DFT results

Q: What does HSE06@PBE give for ZnCd3Se4 (I-42m)?
A: The calculated smallest direct gap is 1.397 eV.

Task: estimate the PBE result for ScAlN2(11-20) surface (P-6m2) (thickness t = 5.2 Å).
Answer: calculated smallest direct gap 1.026 eV

Q: What does PBE give for wurtzite ZnS(10-10) surface (P63mc) (thickness t = 16.2 Å)?
A: The calculated smallest direct gap is 2.446 eV.
Experimentally, bulk ZnS (2H, P63mc) has a band gap of 3.91 eV (2 K, gap at Gamma).

Q: What does HSE06 give for ZrTiO4(100) surface (I-4m2) (thickness t = 3.9 Å)?
A: The calculated smallest direct gap is 5.477 eV.
When bulk ZrTiO4 (alloy, Pbcn) is measured, the band gap is 3.65 eV (diffuse reflectance at room temperature).

Q: What does PBE give for Sr2ZrTiO6 (I4/m)?
A: The calculated smallest direct gap is 2.766 eV.

Task: estimate the HSE06 result for Sr2NF(11-20) surface (R-3m) (thickness t = 7.6 Å).
Answer: calculated smallest direct gap 1.225 eV

Task: estimate the r2SCAN result for ilmenite-type KSbO3(10-11) surface (thickness t = 18.2 Å).
Answer: calculated smallest direct gap 3.206 eV

Task: estimate the HSE06@PBE result for CaHfO2F2(11-20) surface (R3m) (thickness t = 3.7 Å).
Answer: calculated smallest direct gap 5.752 eV